First-principles data

PBEsol run on TiNiGe in P-62m, #189 finished: formation enthalpy = -0.7 eV per atom
r2SCAN run on BaMn2Bi2 in I4/mmm, at 1 GPa finished: a = 4.474 Å, lattice parameter c = 14.61 Å, mass density = 7.554 g/cc, mean nearest-neighbour distance = 3.000 Å, min. Mn–1NN distance = 2.823 Å, longest Mn–neighbour distance in the first coordination sphere = 3.164 Å; vs lab value: BaMn2Bi2 (ThCr2Si2-type tetragonal, I4/mmm) at ambient pressure: a = 4.49, c = 14.687 Å (300 K, powder XRD)
LDA run on CsRb3Mg4Bi4 in I4mm, #107 (remark: doubtful: it includes the strain energy of another functional's geometry) finished: formation enthalpy = -0.5 eV per atom
r2SCAN run on LiZrRuSb in F-43m, #216 finished: Tr(κ_L)/3 at 300 K = 17.76 W m-1 K-1, isotropic average of the lattice thermal conductivity tensor at 300 K in the absence of isotopic disorder = 19.33 W m-1 K-1
PET-OMat-S (machine-learned potential) run on Ir2Cu2Ag in C2/m, #12 (remark: without LO-TO splitting) finished: highest-frequency Γ mode without LO–TO splitting = 213 cm-1
PBEsol run on RbNaMg2P2 in P4mm, #99 finished: V/N = 24 Å3/atom
PBEsol run on Ba2SrAu in Amm2 finished: V/N = 45 Å3/atom
r2SCAN run on Hg3S2Se in Imm2 (remark: without LO-TO splitting) finished: highest-frequency Γ mode without LO–TO splitting = 269 cm-1